Calculated properties

Q: What does GW (G₀W₀@LDA) give for ordered MoSe1.5Te0.5 [P3m1] (-1% axial strain in the [11-20] direction) (remark: doubtful)?
A: The calculated band gap is 0.51 eV.
As measured, MoSe1.5Te0.5 (alloy, P63/mmc) has an optical gap of 1.42 eV (1 layer, photoluminescence peak).

Task: estimate the WC result for a 2D slab of SnPbS2 (in-plane ε_xx = ε_yy = +0.75%) (remark: doubtful).
Answer: electron affinity 3.48 eV

Task: estimate the DFT-LDA result for MgS (magnesium monosulfide) [P63mc].
Answer: volume 22.4 Å³/atom
As measured, MgS (Fm-3m) has a volume of 17.61 Å³/atom (diffraction).

Q: What does DFT-LDA give for CuAlO2 (copper(I) aluminate) [P4mm]?
A: The lowest optical phonon at the zone centre (negative if imaginary) is -341.1 cm⁻¹.